{"compound": "Ag3CdCl8", "space_group": "C2/m", "method": "HSE06 hybrid DFT", "largest magnitude of the magnetisation integrated over one Ag-centred atomic sphere [μ_B]": 0.42, "largest magnitude of the magnetisation integrated over one Cl-centred atomic sphere [μ_B]": 0.26}
{"compound": "MgIrCl6", "space_group": "C2", "method": "HSE06 hybrid DFT", "largest magnitude of the magnetisation integrated over one Ir-centred atomic sphere [μ_B]": 0.60}
{"compound": "Tl4Ru2OCl10", "space_group": "I4/mmm", "method": "HSE06 hybrid DFT", "largest magnitude of the magnetisation integrated over one Ru-centred atomic sphere [μ_B]": 0.92}
{"compound": "TiTaO4", "space_group": "P2_1/c", "method": "HSE06 hybrid DFT", "largest magnitude of the magnetisation integrated over one Ti-centred atomic sphere [μ_B]": 0.69}
{"compound": "CaCuGe2O6", "space_group": "C2/c", "method": "HSE06 hybrid DFT", "largest magnitude of the magnetisation integrated over one Cu-centred atomic sphere [μ_B]": 0.79}
{"compound": "La3NbN4", "space_group": "Pmn2_1", "method": "HSE06 hybrid DFT", "largest magnitude of the magnetisation integrated over one La-centred atomic sphere [μ_B]": 0.10}
{"compound": "Na3Mo(PO4)2", "space_group": "P-3m1", "method": "HSE06 hybrid DFT", "largest magnitude of the magnetisation integrated over one Mo-centred atomic sphere [μ_B]": 1.72}
{"compound": "KMnInCl4", "space_group": "P21/m", "method": "HSE06 hybrid DFT", "largest magnitude of the magnetisation integrated over one Mn-centred atomic sphere [μ_B]": 4.30}
{"compound": "Ag(BF4)F", "space_group": "P4/n", "method": "HSE06 hybrid DFT", "largest magnitude of the magnetisation integrated over one Ag-centred atomic sphere [μ_B]": 0.57}
{"compound": "β-Cu2V2O7", "space_group": "C2/c", "method": "HSE06 hybrid DFT", "largest magnitude of the magnetisation integrated over one Cu-centred atomic sphere [μ_B]": 0.76, "measured": "Cu2V2O7 (Fdd2): ordered moment 0.93 μB (for Cu, neutron diffraction)"}
{"compound": "AcCoTcO6", "space_group": "P312", "method": "HSE06 hybrid DFT", "largest magnitude of the magnetisation integrated over one Tc-centred atomic sphere [μ_B]": 0.57}
{"compound": "CoAuTe2", "space_group": "R-3m", "method": "HSE06 hybrid DFT", "largest magnitude of the magnetisation integrated over one Co-centred atomic sphere [μ_B]": 0.20}
{"compound": "GdMo16O44", "space_group": "P1", "method": "HSE06 hybrid DFT", "largest magnitude of the magnetisation integrated over one Gd-centred atomic sphere [μ_B]": 6.89, "largest magnitude of the magnetisation integrated over one Mo-centred atomic sphere [μ_B]": 1.25, "largest magnitude of the magnetisation integrated over one O-centred atomic sphere [μ_B]": 0.14}
{"compound": "AuRh5Se8", "space_group": "F-43m", "method": "HSE06 hybrid DFT", "largest magnitude of the magnetisation integrated over one Rh-centred atomic sphere [μ_B]": 1.09}
{"compound": "YAg2F6", "space_group": "C2/m", "method": "HSE06 hybrid DFT", "largest magnitude of the magnetisation integrated over one Ag-centred atomic sphere [μ_B]": 0.33, "largest magnitude of the magnetisation integrated over one F-centred atomic sphere [μ_B]": 0.11}
{"compound": "BaCuF4", "space_group": "I4/mcm", "method": "HSE06 hybrid DFT", "largest magnitude of the magnetisation integrated over one Cu-centred atomic sphere [μ_B]": 0.81}
{"compound": "RbMnScF6", "space_group": "P312", "method": "HSE06 hybrid DFT", "largest magnitude of the magnetisation integrated over one Mn-centred atomic sphere [μ_B]": 4.29}
{"compound": "ordered Sr0.5Ca0.5MnO3", "space_group": "I-42m", "method": "HSE06 hybrid DFT", "largest magnitude of the magnetisation integrated over one Mn-centred atomic sphere [μ_B]": 2.55}
{"compound": "NaCo(SO4)F·2H2O", "space_group": "P2_1/m", "method": "HSE06 hybrid DFT", "largest magnitude of the magnetisation integrated over one Co-centred atomic sphere [μ_B]": 2.63}
{"compound": "Na4CuPt3O8", "space_group": "C2/m", "method": "HSE06 hybrid DFT", "largest magnitude of the magnetisation integrated over one Cu-centred atomic sphere [μ_B]": 0.72}
{"compound": "TiIrO4", "space_group": "Pc", "method": "HSE06 hybrid DFT", "largest magnitude of the magnetisation integrated over one Ir-centred atomic sphere [μ_B]": 0.47, "largest magnitude of the magnetisation integrated over one O-centred atomic sphere [μ_B]": 0.16}
{"compound": "Tl2LaMnBr8", "space_group": "P-1", "method": "HSE06 hybrid DFT", "largest magnitude of the magnetisation integrated over one Mn-centred atomic sphere [μ_B]": 3.98}
{"compound": "ZnCrTi(PO4)3", "space_group": "R3c", "method": "HSE06 hybrid DFT", "largest magnitude of the magnetisation integrated over one Cr-centred atomic sphere [μ_B]": 2.41}
{"compound": "BaMnWO6", "space_group": "P312", "method": "HSE06 hybrid DFT", "largest magnitude of the magnetisation integrated over one Mn-centred atomic sphere [μ_B]": 2.66}